Computed values

Crystal & Space group & Case & Method & Result & measured \\
\hline
orthorhombic FePdNi & Imm2 & [010] axis strained uniaxially by -3% & WC & density of states within about 0.2 eV of the Fermi energy 0.699 states/eV per atom; mean magnitude of the group velocity on the Fermi surface 3.737 10⁵ m/s; spin polarisation in the vicinity of the Fermi level -54.91 %; maximum atom-resolved spin moment 2.886 μ_B & - \\
tetragonal CuScO₂ & P4/mmm & - & LDA & density of states within about 0.2 eV of the Fermi energy 0.283 states/eV per atom; mean magnitude of the group velocity on the Fermi surface 5.288 10⁵ m/s & - \\
orthorhombic HfCrN & Cmmm & - & LDA & density of states within about 0.2 eV of the Fermi energy 0.904 states/eV per atom; maximum atom-resolved spin moment 0.000 μ_B & - \\
cubic CoTi & Pm3̄m & - & PBEsol & density of states within about 0.2 eV of the Fermi energy 1.009 states/eV per atom; mean magnitude of the group velocity on the Fermi surface 3.273 10⁵ m/s; spin polarisation in the vicinity of the Fermi level 22.28 %; second-order elastic constant C12 145.6 GPa; second-order elastic constant C44 66.92 GPa; maximum atom-resolved spin moment 0.821 μ_B & C12 = 129 GPa (rectangular parallelepiped resonance), C44 = 68 GPa (rectangular parallelepiped resonance) \\